{"formula": "rock-salt NaCl", "sg": "Fm-3m", "xc": "HSE06@PBE", "computed Eg (direct) [eV]": 6.495, "experiment": "band gap = 8.8 eV (cubic)"}
{"formula": "orthorhombic TiCoSi", "sg": "Pnma", "xc": "optB88-vdW", "density of states N(E) averaged over approximately EF ± 0.4 eV [states/eV per atom]": 0.810}
{"formula": "gamma-MoC", "xc": "LDA", "average volume per atom [Å^3/atom]": 10}
{"formula": "monoclinic InS", "sg": "C2/m", "xc": "LDA", "average volume per atom [Å^3/atom]": 22, "experiment": "InS (Pnnm): volume = 23.29 Å³/atom (diffraction)"}
{"formula": "AgInAu2Sn", "sg": "P3m1", "case": "+2.4% biaxial strain in the (10-10) plane, other dimensions held", "xc": "PBE", "avg. NN distance rNN [angstrom]": 2.855, "shortest Sn–X distance (X in the first shell) [angstrom]": 2.874, "maximum first-shell bond length around tin [angstrom]": 3.651}
{"formula": "Pt4S3Se5", "sg": "P3m1", "case": "-2.4% biaxial strain in the (0001) plane", "xc": "r2SCAN+D3(BJ)", "relative change in the (0001) interplanar spacing [%]": 5.267}
{"formula": "perovskite MgCNi3", "xc": "SCAN", "density of states N(E) averaged over approximately EF ± 0.2 eV [states/eV per atom]": 0.844}
{"formula": "CuBr2", "sg": "C2/m", "case": "-1.6% biaxial strain in the (001) plane", "xc": "PBE+D3(BJ)", "average volume per atom [Å^3/atom]": 24, "experiment": "unstrained CuBr2 (C2/m): volume = 25.58 Å³/atom (293 K, diffraction)"}
{"formula": "orthorhombic Hf3NbO8", "sg": "Amm2", "xc": "SevenNet-l3i5 (machine-learned potential)", "remark": "without LO-TO splitting", "ω_max(Γ) [cm^-1]": 674}
{"formula": "rhombohedral PbSi6C5Ge2", "sg": "R3m", "xc": "GFN1-xTB (tight binding)", "density of states N(E) averaged over approximately EF ± 0.4 eV [states/eV per atom]": 0.146}
{"formula": "cubic La2ScGaO6", "sg": "Fm-3m", "xc": "LAK", "average volume per atom [Å^3/atom]": 13}
{"formula": "Hg2SSe", "sg": "P-4m2", "xc": "PBE", "average volume per atom [Å^3/atom]": 29}
{"formula": "Co2InSb", "sg": "P21", "case": "at 4 GPa", "xc": "PBE", "remark": "doubtful", "density of states N(E) averaged over approximately EF ± 0.2 eV [states/eV per atom]": 0.485}
{"formula": "BiMnO3", "sg": "R3", "xc": "PBEsol", "remark": "not the ground state; doubtful", "maximum site-projected spin moment [μ_B]": 3.689, "experiment": "BiMnO3 (monoclinic perovskite, C2): ordered moment = 3.2 μB (for Mn, 20 K, neutron powder diffraction)"}
{"formula": "rhombohedral Li2TaNbO6", "sg": "R3", "xc": "PBEsol", "remark": "doubtful", "effective mass of electrons [m_0]": 1.22}
{"formula": "monoclinic CdMnTe2", "sg": "Cm", "case": "+2.25% shear deformation between [100] and [010]", "xc": "RPBE", "net spin moment [μB/atom]": 0.0}